First-principles data

Formula  Space group  Functional  Result  observed
TiZr4N5  Immm  SevenNet-0 (machine-learned potential)  volume 11.8 Å3/atom  -
Mo  Im-3m  DFT-PBE  density of electronic states g(E) within roughly 0.2 eV on either side of the Fermi level 0.635 states/eV per atom; average Fermi velocity 7.807 10⁵ m/s; Hill-averaged shear modulus G_H 120.2 GPa; Hill-averaged Young's modulus 312.5 GPa; C11 462.9 GPa; C12 158.4 GPa  shear modulus 117 GPa (297 K), Young's modulus 317 GPa (polycrystal, as-rolled), C11 460 GPa (bcc), C12 163 GPa (body-centered cubic, quoted earlier experiment)